When rock-salt rubidium bromide is calculated with HSEsol, the highest zone-center phonon frequency with LO-TO splitting is 125 cm^-1 and the zone-center LO phonon frequency is 125 cm^-1. In experiments on it, the zone-centre LO phonon is 127 cm⁻¹ (infrared reflectivity oscillator fit).

We ran DFT-r2SCAN on cubic carbon (space group Fd-3m) (on the r2SCAN+rVV10 structure) and found that its high-frequency dielectric constant is 5.78. In the lab, it shows an electronic permittivity of 5.7 (diamond, from n squared).

When monoclinic cesium bismuth telluride (space group C2/m) (on the r2SCAN+rVV10 structure) is calculated with PBEsol-1/2, the calculated band-gap energy is 0.80 eV. Experimentally, it has a band gap of 0.1 eV (powder, 295 K, infrared diffuse reflectance).

We ran BLYP on columbite manganese niobate (remark: in its own antiferromagnetic order) and found that its magnetization M is 0.00 μB/atom.

We ran vdW-DF3-opt2 on L21 Co2MnSi and found that its formation energy from the elements is -0.42 eV per atom. In the lab, it shows a formation enthalpy of -169.6 kJ/mol (powder, 298 K, high-temperature direct synthesis calorimetry).

We ran MS2 on cubic perovskite barium titanate and found that its modulus of elasticity in shear (isotropic) is 118 GPa, its orientation-averaged Young's modulus is 291 GPa, its polycrystalline Poisson's ratio ν is 0.229, its elastic stiffness constant C11 is 316 GPa, its elastic stiffness constant C12 is 111 GPa and its elastic stiffness constant C13 is 111 GPa. When it is measured, the Young's modulus is 120 GPa (cubic, ceramic, above Tc), the C11 is 214 GPa (cubic) and the C12 is 140 GPa (cubic). When BaTiO3 (P4mm) is measured, the Poisson's ratio is 0.31 (polycrystal). When BaTiO3 (tetragonal, P4mm) is measured, the shear modulus is 67 GPa (293 K, polycrystal average from single-crystal data).

We ran DFT-PBEsol on tetragonal Nd4InSbS9 (space group P4_32_12) and found that its volume per atom is 23.3 Å3/atom. Experiment gives it a volume of 23.53 Å³/atom (293 K, diffraction).

We ran vdW-DF3-opt2 on orthorhombic europium(III) fluoride (space group Pnma) and found that its spin magnetic moment of Eu is 5.94 μB.